First-principles data

ThNI, sheet / TASK / electron affinity (EA): 2.45 eV
MgCd2Hg2Te5 [Imm2], (010) surface, 4.6 Å film / HSE06 / electron affinity (EA): 3.45 eV
SnGe4S2Se3 [R3m], (11-20) surface, 5.9 Å film / HSE06 (remark: doubtful: the cells may differ in a second way, such as a distortion that only some of them made, so their differences needn't come from the stated change) / electron affinity (EA): 3.99 eV
Pb2O3 [R-3], (11-20) surface, 8.6 Å film / LDA / electron affinity (EA): 5.29 eV
La2Se3 [R-3c], (0001) surface, 9.8 Å film / MS0 / electron affinity (EA): 4.23 eV
Al2SrTe4 [I422], (100) surface, 4.1 Å film / PBEsol / electron affinity (EA): 3.26 eV
Nb2SnBaO8 [C2/m], (100) surface, 9.0 Å film / r2SCAN / electron affinity (EA): 4.31 eV
Cu2CaSrAs2 [P-3m1], (11-20) surface, 8.3 Å film / SG4 / electron affinity (EA): 2.95 eV
CdInSbS [R3m], (11-20) surface, 6.6 Å film / LDA / electron affinity (EA): 4.27 eV
HfSeTe, sheet / TASK / electron affinity (EA): 4.38 eV
Ge2STe [Pmc21], sheet, 2 layers / SG4 (remark: doubtful) / electron affinity (EA): 3.43 eV
ZnBaP, (010) film, about 12 Å thick (on the ordered crystal's own axes), with Hg for the outermost Zn / HSE06 / electron affinity (EA): 2.96 eV
In4AlAs5 [I-4], (100) surface, 9.5 Å film / BEEF-vdW / electron affinity (EA): 3.96 eV
LiSeAsS [Cm], (010) surface, 5.3 Å film / TASK / electron affinity (EA): 3.53 eV
NaF3 [R-3m], (11-20) surface, 5.6 Å film / HLE17 / electron affinity (EA): 7.67 eV
AuCsTe2Se [C2/c], (001) surface, 11.4 Å film / r2SCAN / electron affinity (EA): 3.72 eV
zircon-type VLuO4 [I41/amd], (100) surface, 10.5 Å film / r²SCAN+D3(BJ)-ATM / electron affinity (EA): 4.50 eV
LiCdBO3 [P-1], (110) surface, 8.8 Å film / GAM / electron affinity (EA): 2.67 eV
PH4Br [P4/nmm], sheet, 3 layers / TASK / electron affinity (EA): 2.60 eV
In2Sb4Te9 [Cm], sheet, 2 layers / rev-vdW-DF2 (remark: doubtful) / electron affinity (EA): 4.98 eV
WMoS4, sheet / PBEsol / electron affinity (EA): 3.98 eV
Ga5As2Sb3 [I-4m2], (100) surface, 4.2 Å film / HSEsol / electron affinity (EA): 3.78 eV
CoRaO6At [P312], (11-20) surface, 5.2 Å film / LDA / electron affinity (EA): 5.22 eV
InGeS3, Te replacing S in a sheet, 4.17% Te / r2SCAN (remark: doubtful) / electron affinity (EA): 4.49 eV
ZnNaKSe2 [C2/c], (001) surface, 8.1 Å film / PBEsol / electron affinity (EA): 2.71 eV
Tl2MnCl2Br4 [I4/mmm], (101) surface, 17.1 Å film / r2SCAN / electron affinity (EA): 6.09 eV
CdS [R3m], (11-20) surface, 6.2 Å film / HSE06 / electron affinity (EA): 3.69 eV; vs lab value: CdS (P63mc): electron affinity = 4.8 eV (single crystal, photoemission)
GeS [R3m], (11-20) surface, 11.3 Å film / PBEsol / electron affinity (EA): 4.08 eV; vs lab value: GeS (Pnma): electron affinity = 4.11 eV (photoemission ionisation energy minus band gap)
Rb2MoO2S2 [C2/c], (001) surface, 4.2 Å film / r²SCAN+SOC / electron affinity (EA): 2.82 eV
TiBr2 [C2/m], sheet, 2 layers / r²SCAN+D3(BJ) / electron affinity (EA): 4.23 eV
AlGa3BAs5 [Cm], (010) surface, 3.9 Å film / sX-LDA / electron affinity (EA): 3.87 eV
In2Co [I4/mcm], (101) surface, 4.2 Å film / PBEsol / electron affinity (EA): 4.05 eV